DFT results

- PtAs (space group P63/mmc): RPA@r2SCAN enthalpy of formation -0.22 eV/atom
- tetragonal ordered BaMg₀.₇₅Zn₀.₂₅ (space group P4/mmm, tetragonal): PET-MAD-S 1.6 (machine-learned potential) Voigt–Reuss–Hill shear modulus 11.73 GPa, Hill Young's modulus EH 28.85 GPa, elastic tensor component C11 28.33 GPa, elastic tensor component C12 12.03 GPa, elastic tensor component C13 13.18 GPa, elastic tensor component C33 26.65 GPa
- tetragonal Ba₂Zn₂AsSbF₂ (space group P4mm, tetragonal): optB88-vdW (remark: doubtful: it includes the strain energy of another functional's geometry) enthalpy of formation -2.03 eV/atom
- orthorhombic Mg₂Sn₂PAs₃ (space group Amm2, orthorhombic): DFT-r2SCAN enthalpy of formation -0.35 eV/atom
- tetragonal gadolinium sesquioxide (space group P4̄m2, tetragonal): rigid-ion Morse (force field) cell volume per atom 17.7 Å^3/atom; vs experimental value: Gd2O3 (Ia-3): volume 15.70 Å³/atom (diffraction)
- rhombohedral CsBrF₂ (space group R3̄m, rhombohedral): DFT-PBEsol theoretical band gap 3.10 eV
- cubic perovskite potassium zinc trifluoride, +2.4% biaxial (110) strain at constant perpendicular cell length: GW (G₀W₀@PBE) theoretical lowest direct band-gap energy E_dir 8.596 eV
- triclinic CH₃N₃O₂Se (space group P1̄, triclinic), at the lattice parameters of CH₃N₃O₂S: r2SCAN+D3(BJ) (remark: doubtful) electron band mass 3.62 m_0
- orthorhombic Ag₂In₂GaSn₃ (space group C222, orthorhombic): PBEsol+D3(BJ) (remark: doubtful) D(E) averaged from about 0.2 eV below to about 0.2 eV above EF 0.347 states/eV per atom
- SrPdCl6 (space group R-3m): GLLB-SC (remark: doubtful) electron band mass 0.35 m_0
- cubic columbium (space group Fd3̄m, cubic): DFT-HSE06 D(E) averaged from about 0.2 eV below to about 0.2 eV above EF 0.617 states/eV per atom
- Li2CdSiS2Se2 (space group Fmm2): DFT-PBEsol theoretical band gap 1.81 eV
- Ba3ScSn2O9 (space group P-3m1): MACE-MPA-0 (machine-learned potential) cell volume per atom 14.8 Å^3/atom
- TaCo6Ti5 (space group Cmmm): DFT-r2SCAN enthalpy of formation -0.39 eV/atom
- monoclinic MoNb₂Si₃Ge₃ (space group C2, monoclinic): SevenNet-l3i5 (machine-learned potential) cell volume per atom 15.3 Å^3/atom
- tetragonal SrAu₂In₂ (space group P4/nmm, tetragonal): DFT-r2SCAN cell volume per atom 25.0 Å^3/atom; vs experimental value: SrAu2In2 (Pnma): volume 24.10 Å³/atom (273 K, diffraction)